Calculated properties

compound & symmetry & system & experimental value & theory & remark & result \\
\hline
rhombohedral ZnSiN2 & R3m & - & - & DFT-r2SCAN & - & lowest zone-center optical phonon frequency (negative if imaginary) 173.4 cm-1 \\
tetragonal TaZn2Si & P4/mmm & - & - & vdW-DF2 & doubtful: it relaxed to a cell whose proportions differ from the given one's by over 8% & product of resistivity and electron mean free path in the ab plane 10.11 10⁻¹⁶ Ω m²; c-axis resistivity–mean free path product 12.03 10⁻¹⁶ Ω m² \\
cubic V3In & Pm-3n & lattice fixed to that of Ta3In & unstrained V3In (A15, Pm-3n): band gap 0 eV (a metal, no gap) & PBEsol+SOC & - & calculated band gap 0.00 eV \\
monoclinic AuBO2 & Cc & - & - & DFT-r2SCAN & - & εs 5.3 \\
cubic AgBC4N4 & P-43m & -2% [001] uniaxial strain & - & HISS & - & calculated min. direct gap 6.776 eV \\
CdZn7S8 & P3m1 & - & - & DFT-r2SCAN & - & lowest zone-center optical phonon frequency (negative if imaginary) 29.03 cm-1; orientation-averaged phonon thermal conductivity at 300 K 13.80 W/mK; κL (⊥ c, 300 K) 15.78 W/mK; Tr(κL)/3 at 300 K with zero isotopic mass variance 14.82 W/mK \\
tetragonal Hf2ZrVN4 & P4mm & - & - & DFT-r2SCAN & not the ground state; doubtful & largest single-site spin moment (m_max) 1.845 Bohr magnetons \\
tetragonal ordered Ba0.5Sr0.5Te & P4/mmm & pressurized to 2 GPa & - & DFT-r2SCAN & - & a-axis length 4.792 Å; unit-cell edge length c 6.776 Å; calculated density 5.123 g/cm3; mean nearest-neighbour (NN) spacing 3.388 Å; d_min(Sr–first shell) 3.388 Å; maximum first-shell bond length around strontium 3.389 Å \\
orthorhombic ordered In0.25Al0.75P & Amm2 & pressurized to 6 GPa & - & DFT-PBEsol & - & lowest zone-center optical phonon frequency (negative if imaginary) 54.26 cm-1; orientation-averaged phonon thermal conductivity at 300 K 24.10 W/mK; Tr(κL)/3 at 300 K with zero isotopic mass variance 24.14 W/mK \\
tetragonal Ag2CdGeS4 & I-4 & biaxially strained by +0.75% in the (001) plane & unstrained Ag2CdGeS4 (Pna21): band gap 2.32 eV (UV/vis/NIR diffuse reflectance) & LMBJ & - & calculated min. direct gap 1.991 eV \\
FeGe2 & I4/mcm & - & - & PET-OMat-S (machine-learned potential) & without LO-TO splitting & top zone-centre optical mode 287 cm-1 \\
tetragonal NbRu2Cu & P4/mmm & - & - & DFT-r2SCAN & - & cell volume per atom 14.0 Å³/atom \\